InAlN2 (space group P3m1), +1.5% biaxial strain in the (0001) plane, other dimensions held / r²SCAN+D3(BJ) / static dielectric constant: 10
hexagonal B6N5P (space group No. 187) / DFT (LDA) / computed smallest direct gap: 0.539 eV
monoclinic Bi3LaO8 (space group No. 8) / HSE06@PBE / computed smallest direct gap: 2.301 eV
PbF2 (space group P212121) / DFT (PBEsol) / volume: 18 Å³/atom [measured: PbF2 (Fm-3m): volume = 18.02 Å³/atom (diffraction)]
hexagonal ordered Sn0.5Ge0.5 (space group No. 194) / LAK (remark: doubtful) / energy relative to the I-4m2 structure: -2.03 meV/atom
Ta3W2C5 (space group Immm), -1% biaxial strain in the (001) plane / MACE-MPA-0 (machine-learned potential) / energy relative to the unstrained cell: 4.472 meV/atom / mean in-plane stress, positive in tension: -6.665 GPa
zinc-blende MoN / DFT (PBE) (remark: doubtful: it includes the strain energy of another functional's geometry) / energy relative to the P63mc structure: 344.8 meV/atom
RuCo2Si6 (space group P-3m1) / DFT (r2SCAN) / formation energy: -0.4 eV/atom
monoclinic Al3Ga2ScN6 (space group No. 12) / SevenNet-0 (machine-learned potential) / volume: 9 Å³/atom
trigonal Ti3LiS6 (space group No. 164), +3% biaxial strain parallel to (0001), zero out-of-plane strain / GFN1-xTB (tight binding) (remark: doubtful: it relaxed to a cell whose proportions differ from the given one's by over 8%) / density of states within about 0.2 eV of the Fermi level: 1.202 states/eV per atom / energy relative to the unstrained cell: 11.45 meV/atom / mean in-plane stress, positive in tension: 3.483 GPa
orthorhombic Sn2GeSiO8 (space group No. 47), (100) in-plane biaxial strain of +1% / MACE-MPA-0 (machine-learned potential) / volume: 11 Å³/atom
orthorhombic Zn2Hg3Cd3Se8 (space group No. 35), (001) in-plane biaxial strain of +0.8% / DFT (PBEsol) / volume: 27 Å³/atom
cubic CsPbBr3 (space group Pm-3m) / PBE0 / computed smallest direct gap: 2.994 eV
rhombohedral ZrAl2BaO6 (space group No. 155) / rigid-ion Morse (force field) (remark: without LO-TO splitting) / highest zone-center phonon: 866 cm-1
monoclinic Ti3SiO8 (space group No. 12), +1.6% biaxial strain parallel to (001), zero out-of-plane strain / GFN1-xTB (tight binding) / hole mass (harmonic mean over directions): 0.967 m_e / energy relative to the unstrained cell: 5.904 meV/atom / mean in-plane stress, positive in tension: 6.426 GPa
rhombohedral AlInSc2O6 (space group No. 146), R3 atomic arrangement with 54% mixed pairs / DFT (PBEsol) (remark: doubtful: it includes the strain energy of another functional's geometry) / energy relative to the R3 order with 46% unlike pairs: 10.39 meV/atom